{"compound": "Bi3SbO7(102)", "space_group": "P-1", "method": "r2SCAN", "ionization potential (semilocal DFT) [eV]": 6.41, "χ (semilocal DFT) [eV]": 3.57}
{"compound": "BN (boron nitride)", "space_group": "P63/mmc", "method": "r2SCAN", "electronic dielectric permittivity εel (r2SCAN meta-GGA)": 3.60, "experiment": "electronic permittivity 2.86 (hexagonal (hBN), along c, optical measurements)"}
{"compound": "TiFeNi14", "space_group": "P4/mmm", "method": "r2SCAN", "average energy of a set of vacancies [eV]": 1.17}
{"compound": "Ti3NbIr2", "space_group": "Cmmm", "method": "r2SCAN", "remark": "60% if the elements aren't told apart", "surface area fraction of the dominant form on the equilibrium crystal shape [%]": 34.5}
{"compound": "Y5Ir2Te2(100)", "space_group": "Cmce", "method": "r2SCAN", "specific surface energy [J/m^2]": 0.43}
{"compound": "Y2SbSe", "space_group": "R-3m", "method": "r2SCAN", "magnetic moment per atom [Bohr magnetons per atom]": 0.00}
{"compound": "AuInSe2(110)", "space_group": "I-42d", "method": "r2SCAN", "remark": "perhaps lowered by a distortion", "specific surface energy [J/m^2]": 0.14}
{"compound": "SnP2S6", "space_group": "R3", "method": "HSE06+D3", "atomic volume [A^3/atom]": 21.5}
{"compound": "ordered Hf0.5Ti0.5N(10-14)", "space_group": "R-3m", "method": "RPBE", "energy of hydrogen adsorption with the revised Perdew–Burke–Ernzerhof (RPBE) functional [eV]": -0.21, "DFT-RPBE OH adsorption energy [eV]": -1.479, "RPBE-calculated ΔE_ads(H) − ΔE_ads(OH) [eV]": 1.27}
{"compound": "YCoPO", "space_group": "P4/nmm", "method": "r2SCAN", "theoretical band gap [eV]": 0.00}
{"compound": "MgHg2Te3", "space_group": "Cc", "system": "interstitial Fe", "method": "the study of a defect (r²SCAN+rVV10, against HSE06's band edges)", "defect formation energy at mid-gap under the most favorable growth conditions [eV]": 1.35, "energy to form the interstitial from its elemental reservoir at a mid-gap Fermi level [eV]": 1.35}
{"compound": "Cu4SiP8", "space_group": "I41/a", "method": "the study of doping limits (r²SCAN, against HSE06's band edges)", "n-type pinning energy below the CBM [eV]": 0.44, "p-type Fermi-level pinning energy above the valence-band maximum [eV]": 0.20, "lower of the n-type and p-type doping limits [eV]": 0.20}